Computed values

- Mo in Im-3m, (901) slab, unreconstructed (100) vicinal: r2SCAN+rVV10 on rescaled PBEsol geometries (remark: not checked against measurements) work function 3.9 eV; vs experimental value: Mo (Im-3m): work function 4.39 eV (experimental value from the review of Kawano)
- Cu vacancy on Al/Cu-terminated D513 Cu2Al3(10-10), most stable termination, unreconstructed: r2SCAN (remark: not checked against measurements; its lowest form is Cu vacancy plus Al on Cu's site plus Cu on Al's site; this ideal face wouldn't be stable in equilibrium) Vineyard attempt frequency (across [010]) 4.2 THz, magnitude of the saddle's imaginary frequency (across [010]) 1.8 THz